Computed values

At the SOGGA level, the (10-10) surface of Ba2NiF6 (space group P-3m1) (9.9 Å thick film) shows an ionization energy of 3.6 eV.
According to SCAN, sodium replacing titanium (Na_Ti) in rhombohedral BaTiO3 (1-in-7 replacement) has a total spin magnetic moment of the cell of 3 Bohr magnetons and a maximum local spin moment of 0.210 Bohr magnetons.
At the LDA level, niobium replacing scandium (Nb_Sc) in ScNi2In (space group Fm-3m) (Nb doping level: 25%) shows a mean density of states in a window of roughly ±0.4 eV centred on E_F of 0.660 states/eV per atom.
According to HISS+SOC, BaMgBiF (space group P4/nmm) has a calculated bandgap of 1.1 eV. Experimentally, it has a band gap of 0.9 eV (LaOAgS-type (1111) tetragonal, powder, diffuse reflectance).
At the r2SCAN level, zinc-blende AlAs (space group F-43m) shows a calculated bandgap of 1.8 eV. In experiments on it, the band gap is 2.16 eV (298 K).
According to r²SCAN+rVV10, aluminum replacing iron (Al_Fe) (site 2 of 6) in MnFe9CoPt (space group P4mm) (1-in-18 replacement) (remark: doubtful) has a total spin magnetic moment of the cell of 58.53 Bohr magnetons.
According to r²SCAN+SOC, the (11-20) surface of W2RuIr4Cu (space group P3m1) (5.5 Å thick film) has a work function φ of 4.7 eV.
At the r²SCAN+rVV10 level, copper replacing manganese (Cu_Mn) in CrB-type MnB (1-in-12 replacement) shows a mean density of states in a window of roughly ±0.4 eV centred on E_F of 0.352 states/eV per atom, a spin polarisation near the Fermi level of 3.16 %, a total spin magnetic moment of the cell of 22.88 Bohr magnetons and a maximum local spin moment of 2.313 Bohr magnetons.
At the HSE06 level, the (110) surface of NiFe (space group I41/amd) (9.9 Å thick film) shows a calculated bandgap of 0.0 eV.
According to r²SCAN+SOC, lead replacing vanadium (Pb_V) in B2 VRu (1-in-16 replacement) has a mean density of states in a window of roughly ±0.4 eV centred on E_F of 1.379 states/eV per atom.
At the r²SCAN+D3(BJ) level, the (110) surface of HfS (space group I41md) (8.3 Å film) shows a CBM depth below vacuum of 2.8 eV.
According to PBEsol+U+SOC, GdSn2 (space group Cmcm) has a mean density of states in a window of roughly ±0.2 eV centred on E_F of 0.462 states/eV per atom, a maximum local spin moment of 6.888 Bohr magnetons and a max. abs. orbital moment on a single atom of 0.005 Bohr magnetons.
At the r²SCAN+D3(BJ)-ATM+SOC level, a neutral platinum-on-bismuth antisite defect (Pt_Bi) in BaPtBi (space group P-6m2) (24-atom host supercell, chemical potentials taken from the elemental phases) (remark: doubtful: it includes the strain energy of another functional's geometry) shows an E_form of 1.2 eV.
According to HSE06, Hf2ZrRu3Ge2Si (space group Amm2) has an enthalpy of formation of -1.0 eV atom⁻¹.
According to r2SCAN, a neutral oxygen-site vacancy (V_O) (site 2 of 4) in KSrNb2O6F (space group Immm) (44-atom host supercell, chemical potentials taken from the elemental phases) has an E_form of 6.1 eV.
According to HISS, the (001) surface of Ca2Ni (space group Cmcm) (4.0 Å film) has a work function φ of 2.5 eV.
According to r2SCAN, Ru2Pt5AgAl7 (space group Cm) has a mean density of states in a window of roughly ±0.4 eV centred on E_F of 0.502 states/eV per atom.
According to DD-RSH-CAM, Pb8S7Se (space group Cmmm) has a calculated largest spacing between adjacent energy levels near the Fermi level of 0.578 eV and a calculated energy separation between the highest filled and lowest empty states of 0.578 eV.
At the HISS level, PbSrHfS4 (space group Cmmm) (remark: doubtful) shows a harmonic average of the effective mass of holes over crystal directions of 0.899 m0.
According to HSE06, boron replacing sulfur (B_S) in NbS (space group P-3m1) (1-in-18 replacement) has a mean density of states in a window of roughly ±0.4 eV centred on E_F of 0.483 states/eV per atom.
According to r2SCAN, a neutral nitrogen-site vacancy (v_N) (site 1 of 6) in HfNb3V2N6 (space group P3m1) (calculated in a cell of 48 atoms) has a mean density of states in a window of roughly ±0.4 eV centred on E_F of 0.365 states/eV per atom.
At the TM level, the (110) surface of TlCl (space group Fm-3m) (11.2 Å film) shows a surface energy of 0.2 J m⁻².
According to HSE06, a thin (100)-oriented layer of Mg2LaZn2 (thickness ≈ 9 Å, indices referred to the ordered cell) has a work function φ of 3.3 eV.
According to r²SCAN+D3(BJ), the (11-20) surface of Zr3NbC2N2 (space group P-6m2) (7.9 Å thick film) has a work function φ of 3.7 eV.
At the HSE06 level, the (100) surface of HfFeP (space group Pnma) (9.3 Å thick film) (remark: doubtful: it includes the strain energy of another functional's geometry) shows a surface energy of 2.4 J m⁻².
At the vdW-DF2 level, Zn substituting for Ti in beta-Al2TiO5 (space group Cmcm) (1 in 6) (remark: doubtful: it includes the strain energy of another functional's geometry) shows a substitutional energy of 8.9 eV.
At the PBEsol level, the (100) surface of Hf4Rh3Zn (space group I4/mmm) (4.6 Å thick film) shows a mean density of states in a window of roughly ±0.2 eV centred on E_F of 0.886 states/eV per atom.
At the r²SCAN+D3(BJ)-ATM level, a 2D sheet of WMoS3Se (space group Cm) (3-layer stack) shows a calculated E_g (direct) of 0.879 eV.
At the r2SCAN level, Cs2ThI4Br2 (space group I4/mmm) shows a volume of 47 Å³ per atom.
At the HSE06 level, the (100) surface of ZrMoSi (space group Pnma) (10.4 Å film) shows a work function φ of 2.9 eV.
At the optB88-vdW level, the (100) surface of Hf2PdGe2 (space group P4/mbm) (13.1 Å thick film) shows a mean density of states in a window of roughly ±0.2 eV centred on E_F of 0.556 states/eV per atom.
According to r2SCAN, RhPt2 (space group I4/mmm) has a mean density of states in a window of roughly ±0.4 eV centred on E_F of 1.519 states/eV per atom.